Calculated properties

At the GLLB-SC level, monoclinic Pb$_6$SeTe$_5$ (No. 12) (remark: doubtful) shows a hole mass (harmonic mean over directions) of 0.155 m_e. At the DFT-r2SCAN level, tetragonal CrOsO$_6$ (No. 127) (under biaxial strain of +1% in the (001) plane) (remark: doubtful) shows a density of states within about 0.4 eV of the Fermi level of 0.427 states/eV per atom. Experiment gives unstrained SiO2 (phase not stated) a band gap of 8.8 eV. According to WC, high quartz (SiO$_2$) (under biaxial strain of +1.2% in the (10-10) plane) has a calculated band gap of 5.86 eV. According to EAM (force field), orthorhombic Pt$_3$CoNi$_8$ (No. 47) has a bulk modulus of 209 GPa. According to DFT-PBE, In3NPAs (P3m1) (+4.5% biaxial strain in the (0001) plane, other dimensions held) (remark: doubtful) has an energy relative to the unstrained cell of 36.95 meV/atom. According to HSE06@PBE, monoclinic SnGeSi$_4$O$_{12}$ (No. 5) (under biaxial strain of +2% in the (001) plane) has a calculated smallest direct gap of 5.507 eV. Experimentally, YZn (Pm-3m) has a C11 of 94 GPa, a C12 of 46.5 GPa (single crystal, single-crystal measurement) and a C44 of 47.3 GPa (single crystal, single-crystal measurement). At the SevenNet-0 (machine-learned potential) level, CsCl-type YZn shows a shear modulus (Hill average) of 20.29 GPa, a Young's modulus (Hill average) of 54.77 GPa, an elastic constant C11 of 88.19 GPa, an elastic constant C12 of 46.88 GPa, an elastic constant C44 of 20.06 GPa and a Poisson's ratio (Hill average) of 0.349. According to DFT-r2SCAN, Ta3VS10 (Amm2) has a volume of 27.8 Å³ per atom. According to DFT-r2SCAN, tetragonal SnOS (No. 129) has a density of states within about 0.2 eV of the Fermi level of 0.422 states/eV per atom. At the rev-vdW-DF2 level, orthorhombic AlB$_7$P$_8$ (No. 25) shows a volume of 16.9 Å³ per atom. According to mBJ, Ca3HfTi2O9 (P-3m1) has a hole mass (harmonic mean over directions) of 1.549 m_e. According to MACE-MPA-0 (machine-learned potential), monoclinic Mg$_2$GeSnN$_4$ (No. 7) (under biaxial strain of +2% in the (001) plane) has a volume of 13.6 Å³ per atom. According to DFT (LDA), η2-AlCu (C2/m) (+3% uniaxial strain along [001]) has a density of states within about 0.2 eV of the Fermi level of 0.205 states/eV per atom, an energy relative to the unstrained cell of 5.922 meV/atom and a uniaxial stress, positive in tension of 4.863 GPa. According to DFT (LDA), hexagonal Sc$_4$CdPb (No. 187) (uniaxial strain ∥ [1-100]: +3%) has a density of states within about 0.2 eV of the Fermi level of 1.390 states/eV per atom. According to DFT-PBE, WMoO6 (P4mm) (+0.8% uniaxial strain along [100]) (remark: without LO-TO splitting) has a top optical phonon of 979 cm⁻¹. At the DFT-HSE06 level, Al4PAs2Sb (Amm2) shows a calculated smallest direct gap of 1.462 eV. According to DFT-PBE, Ga4As (P-43m) has a density of states within about 0.2 eV of the Fermi level of 0.381 states/eV per atom. According to PW91, monoclinic CuGe$_4$Se$_2$Te$_3$ (No. 8) (remark: doubtful: it includes the strain energy of another functional's geometry) has an energy of formation of -0.08 eV per atom. At the DFT-PBEsol level, rhombohedral InPNi$_2$O$_6$ (No. 146) (remark: without LO-TO splitting) shows a top optical phonon of 721 cm⁻¹. At the rSCAN level, cubic KNaVF$_6$ (No. 216) ((001) plane strained biaxially by +2%, remaining dimensions unchanged) shows a largest spin moment on one atom of 0.950 μB. As measured, MnFeCoNi (fcc, Fm-3m) has a saturation moment per atom of 0.19 μB (as-cast, not at 0 K). According to RPBE, MnFeCoNi (Pmm2) has a net moment of 0.00 μB per atom. At the PET-OMat-S (machine-learned potential) level, tetragonal ordered Ga$_{0.75}$Al$_{0.25}$As (No. 115) shows a volume of 23.7 Å³ per atom. At the DFT-PBEsol level, trigonal In$_2$AlAs$_3$ (No. 156) shows a density of 5.056 g/cm³, a mean distance to the nearest neighbour of 2.541 Å, a lattice constant a of 4.208 Å, a lattice constant c of 10.31 Å and a mean distance from the As site to its 4 nearest neighbours of 2.578 Å. At the SevenNet-l3i5 (machine-learned potential) level, Y2ScInN4 (R3m) (-3.6% biaxial strain in the (0001) plane, other dimensions held) shows an energy relative to the unstrained cell of 50.56 meV/atom and a mean in-plane stress, positive in tension of -17.74 GPa.